{"formula": "ordered Hf0.5Ti0.5B2", "sg": "P6/mmm", "case": "+2.4% uniaxial strain along [0001]", "xc": "r²SCAN", "V/N [Å³ per atom]": 9.4}
{"formula": "BiInNi3", "sg": "P-6m2", "xc": "PBE", "V/N [Å³ per atom]": 16.7}
{"formula": "ordered Ga0.5Al0.5P0.5Sb0.5", "sg": "R3m", "case": "-1% biaxial strain in the (0001) plane", "xc": "MACE-MPA-0 (machine-learned potential)", "V/N [Å³ per atom]": 24.5}
{"formula": "Al2InB3N6", "sg": "P-6m2", "xc": "rVV10", "V/N [Å³ per atom]": 13.6}
{"formula": "CuHg4As3", "sg": "P-6m2", "xc": "PET-OMat-S (machine-learned potential)", "V/N [Å³ per atom]": 24.0}
{"formula": "Zn3S2Se", "sg": "P3m1", "case": "-4.5% biaxial strain in the (0001) plane", "xc": "PBEsol", "V/N [Å³ per atom]": 19.0}
{"formula": "MnCoNi6", "sg": "Pmm2", "xc": "PET-OMat-S (machine-learned potential)", "V/N [Å³ per atom]": 11.0}
{"formula": "SnAl2BaO6", "sg": "P4/mmm", "xc": "MACE-MPA-0 (machine-learned potential)", "V/N [Å³ per atom]": 11.3}
{"formula": "CrZnCdO4", "sg": "P4322", "xc": "PBE+U", "V/N [Å³ per atom]": 12.0}
{"formula": "PbSn4Si3", "sg": "Pmm2", "xc": "LDA", "V/N [Å³ per atom]": 28.9}
{"formula": "Zn6SeTe5", "sg": "P3m1", "case": "-1% uniaxial strain along [1-100]", "xc": "Stillinger-Weber (force field)", "V/N [Å³ per atom]": 27.3}
{"formula": "ZrSiO4", "sg": "Fmmm", "xc": "SevenNet-0 (machine-learned potential)", "V/N [Å³ per atom]": 24.6, "measured": "ZrSiO4 (I41/amd): volume 10.93 Å³/atom (diffraction)"}